Calculated properties

trigonal NiCo₂Si₆ in P-3m1 by DFT-PBEsol => E_form -0.57 eV/atom
orthorhombic CaMnO₃ by PBE+U => E_form -2.51 eV/atom [measured: formation enthalpy = -1238 kJ/mol (powder)]
trigonal CdHgTe₂ in P3m1 by DFT-PBEsol => E_form -0.25 eV/atom
Sr2SbNbO6 in Amm2 by DFT-PBE (remark: doubtful: it includes the strain energy of another functional's geometry) => E_form -2.42 eV/atom
cubic Mn₃AlC in Pm-3m, ferromagnetic by WC => E_form -0.22 eV/atom
ceria (CeO2) in Fm-3m by DFT (LDA) => E_form -3.84 eV/atom [measured: formation enthalpy = -1088.7 kJ/mol (cerianite, 298.15 K)]
IrV2RuO6 in R3 by DFT (LDA) (remark: doubtful: it includes the strain energy of another functional's geometry) => E_form -1.78 eV/atom
BaCaRuO4 in I4mm by DFT-PBE (remark: doubtful: it includes the strain energy of another functional's geometry) => E_form -1.99 eV/atom
tetragonal PtCd₃Se₃Te in P4/mmm by RPBE => E_form -0.25 eV/atom
tetragonal Sr₂HfNbO₆ in P4/mmm by DFT-PBE => E_form -3.10 eV/atom
rhombohedral Ti₂CSi in R-3m by PET-MAD-S 1.6 (machine-learned potential) => E_form -0.83 eV/atom
MgZnAsI in P3m1 by PBE+D3(BJ) => E_form -0.52 eV/atom
monoclinic OsIrSe₄ in P2/m by LAK (remark: doubtful: it includes the strain energy of another functional's geometry) => E_form -0.09 eV/atom
hexagonal Ba₃Ge in P6₃/mcm by PBE+D3(BJ) => E_form -0.18 eV/atom
trigonal Ti₅TaC₄ in P3m1 by RPBE (remark: doubtful: it includes the strain energy of another functional's geometry) => E_form -0.67 eV/atom
tetragonal SnGeSi₁₄ in P-42m by DFT-PBE => E_form 0.04 eV/atom